Simulation summary

We ran rev-vdW-DF2 on Ni<sub>3</sub>Zn<sub>3</sub>Si [R-3m, No. 166] (in the unit cell of Ni<sub>3</sub>Zn<sub>3</sub>Ga) and found that its net magnetic moment μ is 0.00 μ_B/atom.
We ran r²SCAN on Ba2Ag2IBr5 [Cm] and found that its mean nearest-neighbour distance of I is 2.875 angstrom and its mean nearest-neighbour distance of Br is 2.711 angstrom.
We ran PBEsol on Rh<sub>3</sub>Cu<sub>2</sub>In [P4/mmm, No. 123] and found that its D(E) averaged from about 0.2 eV below to about 0.2 eV above E<sub>F</sub> is 1.190 states/eV per atom, its DOS spin polarization near E<sub>F</sub> is -20.71 %, its VRH shear modulus G is 67.03 GPa, its E<sub>VRH</sub> is 181.0 GPa, its stiffness matrix element C11 is 230.6 GPa and its stiffness matrix element C12 is 189.1 GPa.
When scheelite hafnium germanate is calculated with PET-OMat-S+D3(BJ) (machine-learned potential), the isotropic average of the lattice thermal conductivity tensor at room temperature is 10.54 W m-1 K-1, the 300 K lattice thermal conductivity (LTC) transverse to the c axis is 11.88 W m-1 K-1, the c-axis lattice thermal conductivity at room temperature is 7.838 W m-1 K-1 and the average κ<sub>L</sub> at room temperature (isotopically pure) is 10.64 W m-1 K-1.
We ran HSE06 on RhCu<sub>3</sub> [Cmmm, No. 65] (remark: doubtful: it includes the strain energy of another functional's geometry) and found that its formation energy from the elements is 0.03 eV/atom.
Experimentally, ZrNi2Si2 (I4/mmm) has a volume of 13.61 Å³/atom (diffraction). We ran WC on ZrNi<sub>2</sub>Si<sub>2</sub> [I4/mmm, No. 139] and found that its mean atomic volume is 13.5 Å^3/atom.
When Ti4GeSi [I422] is calculated with LDA, the D(E) averaged from about 0.2 eV below to about 0.2 eV above E<sub>F</sub> is 0.524 states/eV per atom.
We ran PET-MAD-S 1.6+D3(BJ) (machine-learned potential) on In<sub>6</sub>P<sub>4</sub>SbAs [Cm, No. 8] and found that its mean atomic volume is 27.2 Å^3/atom.